Calculated properties

compound	symmetry	system	experiment	functional	remark	result
WZ aluminum arsenide(11-20) surface	-	8.0 Å thick film	-	RPBE+D3	doubtful: it includes the strain energy of another functional's geometry	surface energy 0.8 J/m²
Sn3S2Se4	#156	chlorine incorporated on the sulfur sublattice (Cl_S) (site 2 of 2), with 25% chlorine	-	revPBE	-	calculated gap between filled and empty levels 0.000 eV
ordered Ga0.6Al0.4As0.8Sb0.2	#160	neutral gallium vacancy (V_Ga) (site 1 of 3), 30-atom supercell, referenced to the pure elements	-	DFT-PBEsol	-	defect formation energy 1.6 eV
Hf3S4Se2	-	two-dimensional structure	-	MS2	-	ionization potential 6.0 eV
lead metaantimonate	#162	neutral antimony vacancy (V_Sb), 27-atom supercell, referenced to the pure elements	-	PET-OMat-S (machine-learned potential)	-	defect formation energy 11.7 eV
BCT-zinc oxide	-	neutral oxygen vacancy (V_O), (001)-oriented, in-plane biaxial strain of +3%, supercell size 32 atoms	undoped ZnO (wurtzite, P63mc): band gap 3.2 eV	HSE06+D4	-	calculated widest gap near the Fermi level 2.580 eV; calculated gap between filled and empty levels 2.580 eV
4H-lead iodide	#186	two-dimensional structure, 1-layer slab	-	PBE0@PBE	-	electron affinity 3.3 eV
rhombohedral bismuth selenide	#166	two-dimensional structure, 1-layer slab	-	PBE+D3(BJ)	-	electron affinity 5.0 eV
ordered LuSi2Ta0.5Nb0.5O8	#115	-	-	r²SCAN+rVV10	-	hole mass (harmonic mean over directions) 2.411 m_e
rocksalt lead telluride(0 0 1) surface	-	9.7 Å thick film	bulk PbTe (rock salt, Fm-3m): band gap 0.19 eV (4 K, earlier experiment)	optB88-vdW	-	calculated band gap 0.8 eV
LiSr2Ge3	#58	neutral germanium vacancy (V_Ge) (4-fold site), 48 atoms/cell	-	DFT-PBEsol	-	mean outward shift of the defect site's first shell of neighbours 0.025 Å; largest shift of a host atom 0.201 Å
Cu	Fm-3m	(111) surface, 16.5 Å film	-	LDA (VWN)	-	density of states within about 0.2 eV of the Fermi level 0.310 states/eV per atom
ordered NiGe0.5Si0.5	#26	-	-	DFT-PBE	-	lowest optical phonon at the zone centre (negative if imaginary) 121.3 cm⁻¹
HfZrO4	P21/m	Bi substituting for Hf, 1 in 4	-	DFT-PBEsol	-	lattice constant a 5.224 Å; lattice constant b 3.605 Å; lattice constant c 7.209 Å; mean distance from the doped site to its 4 nearest neighbours 2.190 Å; change in volume per atom 3.399 %
ordered Sn0.5Si0.5C(11-20) surface	#156	5.0 Å thick film	-	PET-OMat-S (machine-learned potential)	-	surface energy 1.7 J/m²
TiIrO4	Cmmm	(100) surface, 12.8 Å film	-	DFT-PBEsol	-	surface energy 1.4 J/m²